Simulation summary

| formula | space group | system | functional | result | measured |
|---|---|---|---|---|---|
| Ti$_{2}$CSn MAX phase | P6$_{3}$/mmc | Nb-on-Ti substitution (Nb$_\text{Ti}$), ε$_{biaxial}$ = +1.6%, strain plane (0001) in the ordered-cell basis, doping level 1/16 | DFT-PBEsol | lattice parameter a 3.190 Å; cell parameter along the c axis 13.54 Å; average distance from the impurity site to the 3 nearest atoms 2.174 Å; relative change in mean atomic volume 0.168 % | - |
| cubic LiMg$_{2}$Ga | Fm-3m | - | DFT (LDA) | lattice parameter a 6.530 Å | a = 6.569 Å (diffraction) |
| Li2ZnCl4 | I41/amd | S substituting for Cl, 1 in 16 | DFT-PBEsol | lattice parameter a 7.225 Å; cell parameter along the c axis 10.29 Å; average distance from the impurity site to the 4 nearest atoms 2.503 Å; relative change in mean atomic volume 0.180 % | - |
| rock-salt PbSe | Fm-3m | - | rev-vdW-DF2 | lattice parameter a 6.169 Å | a = 6.15 Å (300 K) |
| monoclinic Ga$_{2}$BP$_{3}$ | Cc | S-on-P substitution (S$_\text{P}$) (site 2 of 3), on 1 of 18 sublattice sites | DFT (LDA) | lattice parameter a 6.197 Å; b-axis lattice constant 10.89 Å; cell parameter along the c axis 6.113 Å; average distance from the dopant atom to the nearest neighboring atom 1.987 Å; relative change in mean atomic volume -0.150 % | - |
| rhombohedral Al$_{2}$PAs | R3m | - | DFT-PBE | lattice parameter a 3.975 Å; cell parameter along the c axis 19.48 Å; crystal density 2.988 g/cm^3; mean distance to the closest neighbouring atom 2.412 Å; min. internuclear distance 2.389 Å | - |
| rhombohedral Si$_{2}$CGe | R3m | - | DFT-r2SCAN | lattice parameter a 3.534 Å; cell parameter along the c axis 17.61 Å | - |
| orthorhombic CsI$_{3}$ | Pnma | Te-on-I substitution (Te$_\text{I}$) (4-fold site), 4.17% Te-doped | DFT-PBE | lattice parameter a 11.11 Å; b-axis lattice constant 7.269 Å; cell parameter along the c axis 10.67 Å; average distance from the impurity site to the 2 nearest atoms 2.931 Å; relative change in mean atomic volume 0.331 % | - |